First-principles data

crystal & space group & system & functional & remark & result & experiment \\
\hline
Li7NaO4 & #215 & under +1.5% shear between [110] and [001] & DFT (PBE) & - & calculated bandgap energy 4.43 eV & - \\
AlGaIn4N6 & #156 & - & GFN1-xTB (tight binding) & - & GH 32.25 GPa; VRH-averaged elastic modulus E 85.52 GPa; single-crystal elastic constant C11 126.3 GPa; single-crystal elastic constant C12 58.85 GPa; single-crystal elastic constant C13 54.83 GPa; single-crystal elastic constant C33 147.6 GPa & - \\
NbHfCaLiO6 & #216 & - & DFT (PBEsol) & doubtful & hole effective mass (harmonic mean over directions) 1.465 m_0 & - \\
MoTiHf2Si4 & #25 & - & DFT (PBEsol) & - & enthalpy of formation -0.44 eV per atom & - \\
RuGa3C4 & #71 & - & DFT (PBEsol) & - & average volume per atom 11.3 Å^3/atom & - \\
Ge5Si & #156 & - & GFN1-xTB (tight binding) & - & average volume per atom 23.9 Å^3/atom & - \\
HfMn4Al8 & I4/mmm & - & r2SCAN meta-GGA & - & electronic density of states near the Fermi level (within about 0.4 eV) 0.548 states/eV per atom & - \\
Sn8AuPd & #21 & - & DFT (PBEsol) & - & theoretical density 8.608 g/cc; avg. NN distance rNN 2.794 angstrom & - \\
PtRb2Cl6 & #225 & with the lattice vectors of K2PtCl6 & r2SCAN meta-GGA & - & calculated lowest direct band-gap energy E_dir 2.051 eV & - \\
MoZrS4 & #187 & - & PBE+D3(BJ) & doubtful & electronic density of states near the Fermi level (within about 0.2 eV) 0.175 states/eV per atom & - \\
TiAl2PbO6 & #121 & - & DFT (PBEsol) & - & enthalpy of formation -2.41 eV per atom & - \\
B2 AgSc & - & - & DFT (PBEsol) & - & average volume per atom 19.4 Å^3/atom & volume 19.86 Å³/atom (diffraction) \\